With PBEsol, we obtain for V_O⁰ (next to 1 Hf, 1 Si and 1 Ti) in HfTiSi2O8 (space group Immm, no. 71) (supercell size: 48 atoms) (remark: doubtful) a net spin moment of the cell of 0.222 μB and a largest spin moment on one atom of 0.241 μB. With HSE06, we obtain for V_Cu⁰ in SrMg3Cu (space group P21/m, no. 11) (60-site supercell, all Δμ = 0 relative to the elemental phases) (remark: doubtful: it includes the strain energy of another functional's geometry) a formation energy of 0.5 eV. Calculations on Ga_i⁰ in MgGa3 (space group Pm-3m, no. 221) (supercell size: 32 atoms) with HSE12s (remark: doubtful) yield a density of states within about 0.4 eV of the Fermi level of 0.317 states/eV per atom. Calculations on HfPtPd2 (001) (space group Cmcm, no. 63) (6.9 Å thick layer) with HSE12s (remark: doubtful: it includes the strain energy of another functional's geometry) yield a surface energy of 1.7 J/m2. Calculations on SrMg2Sn2 (space group P4/nmm) with r2SCAN yield a lattice constant a of 4.790 Å, a lattice constant c of 12.17 Å, a density of 4.445 g/cm³, a mean distance to the nearest neighbour of 2.996 Å and a shortest distance between two atoms of 2.751 Å. With r2SCAN, we obtain for Hf_Pb (site 1 of 2) in Pb3O4 (space group Pbam, no. 55) (on 1 of 12 sublattice sites) a lattice constant a of 6.958 Å, a lattice constant b of 9.923 Å, a lattice constant c of 3.420 Å, a mean distance from the doped site to its 6 nearest neighbours of 2.119 Å and a change in volume per atom of -1.043 %. With r2SCAN, we obtain for KBiTe2 (11-20) (space group R-3m, no. 166) (4.5 Å thick layer) a surface energy of 0.2 J/m2. Calculations on Na2InRhSe4 (space group P2/m) with TPSS (remark: doubtful: it includes the strain energy of another functional's geometry) yield an energy of mixing from NaRhSe2 and NaInSe2 in the R-3m structure of 16.01 meV/atom. With r2SCAN, we obtain for Ta substituting for Lu in scheelite-type LuVO4 (space group I41/a) (1 in 4) a theoretical widest gap near the Fermi level of 1.895 eV and a theoretical gap between filled and empty levels of 0.300 eV. Experimentally, undoped LuVO4 (I41/amd) has a band gap of 3.79 eV (normal-incidence reflectance maximum). With PBEsol, we obtain for Nb_Ti (next to 2 Co, 4 Cu and 8 Ti) in Ti2CoCu (space group P4mm, no. 99) (on 1 of 16 sublattice sites) a density of states within about 0.4 eV of the Fermi level of 1.029 states/eV per atom, a spin polarisation near the Fermi level of -14.59 %, a net spin moment of the cell of 4.667 μB and a largest spin moment on one atom of 0.656 μB. With rVV10, we obtain for In_Sn (site 2 of 3) in HfSn3S8 (space group Pm, no. 6) (on 1 of 6 sublattice sites) a substitution energy of 0.4 eV. With PBEsol, we obtain for Au8InSn2 (100) (space group C2/m, no. 12) (22.1 Å thick layer) a work function of 4.5 eV. Calculations on O_i⁰ in Ta2VW3 (space group P4/mmm, no. 123) (24-site supercell, all Δμ = 0 relative to the elemental phases) with r2SCAN (remark: doubtful) yield a formation energy of -0.8 eV. Calculations on a slab model of the (111) surface of NbW (about 7 Å thick, with tantalum in place of the outermost niobium) with PBEsol yield a density of states within about 0.2 eV of the Fermi level of 1.255 states/eV per atom. Calculations on K2CdGeO4 (space group I-4) with SevenNet-0 (machine-learned potential) (remark: doubtful: it relaxed to a cell whose proportions differ from the given one's by over 8%) yield a formation energy of -1.6 eV/atom. With r²SCAN+SOC, we obtain for Pd_Mo in Mo (space group Im-3m, no. 229) (on 1 of 32 sublattice sites) (remark: doubtful) a density of states within about 0.4 eV of the Fermi level of 0.643 states/eV per atom. Calculations on Sb substituting for As in IrAsTe (space group P213) (1 in 8) with rSCAN (remark: doubtful: it includes the strain energy of another functional's geometry) yield a substitution energy of 0.3 eV. With r2SCAN, we obtain for I_Te in Ca4BiTe2Br (space group I4/mmm, no. 139) (on 1 of 10 sublattice sites) (remark: doubtful) a substitution energy of 1.0 eV. Calculations on Mg4Au2In (10-11) (space group R-3m, no. 166) (4.0 Å thick layer) with rev-vdW-DF2 (remark: doubtful) yield a density of states within about 0.2 eV of the Fermi level of 0.480 states/eV per atom. With r²SCAN+rVV10, we obtain for Ti6Fe2Co3Ir (space group I4mm, no. 107) (remark: doubtful: it includes the strain energy of another functional's geometry) a formation energy of -0.5 eV/atom. Calculations on V_Ir⁰ (next to 12 Ir) in Ir7Pt (space group Fm-3m, no. 225) (32-atom supercell, Ir-rich conditions) with r2SCAN yield a formation energy of 1.9 eV. With PBEsol, we obtain for Ni substituting for Fe (14-fold site) in ZrFe3Ge2 (space group P63/mmc) (1 in 18) a density of states within about 0.4 eV of the Fermi level of 0.668 states/eV per atom, a spin polarisation near the Fermi level of -11.28 %, a net spin moment of the cell of 22.31 μB and a largest spin moment on one atom of 2.564 μB. With r2SCAN, we obtain for a slab model of the (10-11) surface of Zr3O2 (about 12 Å thick, with hafnium in place of the outermost zirconium) a work function of 3.1 eV. With HISS, we obtain for MnPdS2 (10-10) (space group R-3m, no. 166) (5.4 Å thick layer) a theoretical band gap of 0.0 eV.